First-principles data

Q: What does HSE06 hybrid DFT give for neutral indium on the titanium site in Ti<sub>2</sub>Ir<sub>2</sub>In [P4/mbm] (30-atom cell)?
A: The N(E) within ~0.4 eV of E<sub>F</sub> is 0.458 states/eV per atom.

Task: estimate the HSE06 hybrid DFT result for N substituting for O in FrSbO3 [R-3] (1 in 18).
Answer: computed energy separation between the highest filled and lowest empty states 2.849 eV, total spin moment per cell 1 μ_B and maximum atom-resolved spin moment 0.778 μ_B

Task: estimate the vdW-DF-cx result for substitutional niobium on the platinum site (site 1 of 2) in VPt<sub>3</sub>S<sub>8</sub> [P-3m1] (1 in 9) (remark: doubtful: it includes the strain energy of another functional's geometry).
Answer: ΔE<sub>sub</sub> -0.86 eV

Task: estimate the r2SCAN meta-GGA result for SrMg<sub>2</sub>Ag<sub>9</sub> [C2/m].
Answer: cell length a 9.697 angstrom, cell length b 5.596 angstrom and lattice parameter c 9.556 angstrom

Q: What does PET-MAD-S 1.6 (machine-learned potential) give for Si substituting for Ga in GaGeO3 [P-31m] (1 in 6)?
A: The ΔE<sub>sub</sub> is -1.55 eV.

Task: estimate the HSE06 hybrid DFT result for a neutral Ga-on-As antisite (site 3 of 4) in Ga3B5N4As4 [Cm] (32-atom cell, from the pure elements) (remark: doubtful: it includes the strain energy of another functional's geometry).
Answer: ΔE<sub>f</sub> 0.96 eV

Q: What does r2SCAN meta-GGA give for the trirutile-type NiTa<sub>2</sub>O<sub>6</sub>(001) surface (13.5 Å film)?
A: The surface formation energy is 2.55 J/m2.

Task: estimate the HSEsol result for Y<sub>2</sub>ScInN [P4/mmm].
Answer: N(E) within ~0.4 eV of E<sub>F</sub> 0.412 states/eV per atom

Q: What does DFT-LDA give for Mo<sub>3</sub>Ga<sub>2</sub>B<sub>2</sub> [Immm]?
A: The computed E<sub>gap</sub> is 0.00 eV.

Q: What does r2SCAN meta-GGA give for CaV<sub>2</sub>B<sub>6</sub> [Immm]?
A: The Debye temperature Θ<sub>D</sub> from the average sound velocity is 1022 K.

Task: estimate the HSE06 hybrid DFT result for the TiRu<sub>3</sub>Al<sub>2</sub>(010) surface [Cmmm] (6.3 Å film).
Answer: work function 4.70 eV

Q: What does r2SCAN+rVV10 give for substitutional ruthenium on the tin site in SnSb<sub>2</sub>Te<sub>4</sub> [R-3m] (1 in 4)?
A: The cell length a is 4.324 angstrom, the lattice parameter c is 41.26 angstrom, the mean dopant–neighbour distance over the 6 closest atoms is 2.725 angstrom and the change in average atomic volume is -2.360 %.

Q: What does HSE06 hybrid DFT give for the Ag<sub>7</sub>Cu(110) surface [P4/mmm] (4.0 Å film)?
A: The N(E) within ~0.2 eV of E<sub>F</sub> is 0.233 states/eV per atom.

Task: estimate the r2SCAN meta-GGA result for neutral palladium on the indium site in PdCu<sub>4</sub>In [F-43m] (24-atom cell, from the pure elements).
Answer: ΔE<sub>f</sub> 0.31 eV

Task: estimate the r2SCAN meta-GGA result for La<sub>2</sub>Ir<sub>6</sub>Zn [P-3m1].
Answer: atomic volume 18.5 Å^3/atom

Q: What does r2SCAN+SOC give for substitutional selenium on the antimony site (site 3 of 4) in InAl<sub>5</sub>As<sub>2</sub>Sb<sub>4</sub> [P3m1] (1 in 12) (remark: doubtful: it includes the strain energy of another functional's geometry)?
A: The ΔE<sub>sub</sub> is -0.08 eV.

Task: estimate the vdW-DF result for TiPt<sub>3</sub>S<sub>3</sub>Te<sub>5</sub> [Cm].
Answer: N(E) within ~0.4 eV of E<sub>F</sub> 0.262 states/eV per atom

Task: estimate the DFT (PBEsol) result for the Sc<sub>2</sub>SnN(11-20) surface [R-3m] (9.8 Å film).
Answer: computed E<sub>gap</sub> 0.00 eV

Task: estimate the r2SCAN meta-GGA result for neutral nitrogen on the carbon site (next to 6 Mo) in CrMo<sub>3</sub>C<sub>2</sub>N<sub>2</sub> [P3m1] (32-atom cell, from the pure elements).
Answer: ΔE<sub>f</sub> -0.82 eV

Q: What does r2SCAN+rVV10 give for SrCoRuGe<sub>2</sub> [I-4m2]?
A: The N(E) within ~0.4 eV of E<sub>F</sub> is 0.497 states/eV per atom.

Task: estimate the DFT (PBEsol) result for substitutional molybdenum on the zinc site in stannite Cu<sub>2</sub>ZnSiTe<sub>4</sub> [I-42m] (1 in 4) (remark: doubtful: the moment doesn't fit the electron count, so bands are partly filled on this k-mesh).
Answer: computed energy separation between the highest filled and lowest empty states 0.000 eV

Task: estimate the PBEsol+DMFT result for a neutral Ni-on-Fe antisite in Sr2FeNiO6 [Fm-3m] (40-atom cell).
Answer: maximum PM-phase persistent d-shell moment 3.175 μ_B and largest instantaneous d-electron local moment 3.403 μ_B

Q: What does DFT (PBEsol) give for a neutral native oxygen interstitial in AgAlO<sub>2</sub> [I-42d] (32-atom cell, from the pure elements)?
A: The ΔE<sub>f</sub> is 0.85 eV.

Q: What does r2SCAN+rVV10 give for substitutional iron on the chromium site in BaCrS<sub>2</sub> [P4/nmm] (1 in 8)?
A: The ΔE<sub>sub</sub> is 0.75 eV.

Q: What does r2SCAN+D3(BJ) give for La substituting for Sr in Na2SrO2 [P-3m1] (1 in 6)?
A: The computed widest DOS gap near the Fermi level E<sub>F</sub> is 3.064 eV and the computed energy separation between the highest filled and lowest empty states is 0.000 eV.

Task: estimate the r2SCAN+D3(BJ) result for Bi<sub>3</sub>Se<sub>4</sub> [R-3m].
Answer: cell length a 4.316 angstrom and lattice parameter c 37.94 angstrom
In the lab, it shows a = 4.22, c = 40.4 Å (diffraction).

Task: estimate the r2SCAN+SOC result for the La<sub>3</sub>Pd<sub>2</sub>Au<sub>3</sub>(110) surface [Cmcm] (7.7 Å film).
Answer: work function 3.09 eV

Task: estimate the PBEsol+DMFT result for the Fe<sub>4</sub>IrAl<sub>5</sub>(110) surface [P4/mmm] (6.1 Å film).
Answer: maximum PM-phase persistent d-shell moment 1.460 μ_B, largest instantaneous d-electron local moment 2.108 μ_B and quasiparticle mass enhancement 2.745

Task: estimate the r2SCAN+rVV10 result for Hg substituting for Al (8-fold site) in MnIr2Al3 [P4/mmm] (1 in 12).
Answer: N(E) within ~0.4 eV of E<sub>F</sub> 0.358 states/eV per atom, spin polarization near the Fermi level -22.88 %, total spin moment per cell 11.52 μ_B and maximum atom-resolved spin moment 3.113 μ_B

Q: What does HSE06 hybrid DFT give for Sr<sub>3</sub>Al<sub>2</sub>Ge<sub>2</sub> [Immm] (remark: doubtful: it includes the strain energy of another functional's geometry)?
A: The E<sub>form</sub> is -0.55 eV atom⁻¹.

Q: What does SevenNet-l3i5 (machine-learned potential) give for substitutional tantalum on the zinc site in wurtzite ZnS (1 in 18)?
A: The ΔE<sub>sub</sub> is 1.75 eV.

Task: estimate the HSE06 hybrid DFT result for LaY<sub>4</sub> [R-3m] (remark: doubtful: it includes the strain energy of another functional's geometry).
Answer: E<sub>form</sub> 0.05 eV atom⁻¹